Computed values

Formula; Space group; Theory; Mean atomic volume [Å³ per atom]; observed
Be3P3Sc; P63/mmc, #194; r2SCAN; 15; -
C2Nb7; C2/m, #12; r2SCAN; 16; -
Mg3MoN4; P63mc, #186; r2SCAN; 13; -
BaTi2Se5; P21/m; r2SCAN; 26; -
Co3Pd4Be5; P4/mmm; r2SCAN; 11; -
CeTiO4; C2/c; r2SCAN; 12; -
FeGaMnTi; F-43m, #216; r²SCAN+rVV10; 14; -
AuCrMg2; Fm-3m, #225; r2SCAN; 18; -
Cu9Si12CO32F6; P-1; r²SCAN+U+rVV10; 12; -
B12BeCo2V4; Immm, #71; r2SCAN; 8; -
CoGaNbO6; P2/c, #13; r²SCAN+U; 11; -
F3Fe; P42/mnm, #136; r²SCAN+U; 13; F3Fe (R-3c): volume 12.98 Å³/atom (diffraction)